Computed values

With PW91, we obtain for cubic CoGe (remark: doubtful: it includes the strain energy of another functional's geometry) a formation energy per atom of -0.17 eV/atom.
With PBE+D3(BJ), we obtain for ordered In0.5Ga0.5Se in R3m, rhombohedral (with the lattice vectors of InGaS2) an average nearest-neighbor distance ⟨d_NN⟩ of 2.515 Å and an average nearest-neighbor distance at the 3-coordinate Se site of 2.519 Å.
With PBEsol, we obtain for Ba2 O6 Sn1 Ti1 in P4/mmm, tetragonal an a of 4.056 Å, a lattice parameter c of 8.076 Å, a density ρ of 6.714 g/cm3, an average nearest-neighbor distance ⟨d_NN⟩ of 2.160 Å, a minimum distance from Ba to its nearest neighbors of 2.816 Å and a largest Ba–ligand distance in the first coordination shell of 2.908 Å.
Calculations on Mg3 O7 Zr2 in Cmc21, orthorhombic (with the lattice vectors of Mg3Ti2O7) with r²SCAN yield an average nearest-neighbor distance ⟨d_NN⟩ of 1.953 Å and an average nearest-neighbor distance at the 6-coordinate Zr site of 2.054 Å.
Measurements on unstrained Hg1 K2 O2 (I4/mmm) find a = 3.92, c = 13.974 Å (diffraction). Calculations on Hg1 K2 O2 in I4/mmm, tetragonal (uniaxial strain ∥ [110]: +1%) with PBEsol yield an a of 3.909 Å, a lattice parameter c of 13.92 Å, a density ρ of 4.852 g/cm3, an average nearest-neighbor distance ⟨d_NN⟩ of 2.237 Å, a minimum distance from O to its nearest neighbors of 1.980 Å and a largest O–ligand distance in the first coordination shell of 1.980 Å.
With MACE-MPA-0 (machine-learned potential), we obtain for a sheet of TaPBr a lowest optical phonon frequency at Γ (imaginary shown as negative) of 112.3 cm^-1.
With PBE, we obtain for ordered CuS0.6Se0.4 in R3m, rhombohedral a V/N of 18.9 Å3/atom.
Calculations on Al5 As6 In1 in P3m1, trigonal (sheared by +3.6% between the [1-100] and [11-20] axes) with PBEsol yield a hole effective mass (harmonic mean over directions) of 0.235 m_0, an energy relative to the unstrained structure of 3.864 meV atom⁻¹ and a shear stress τ of 1.448 GPa.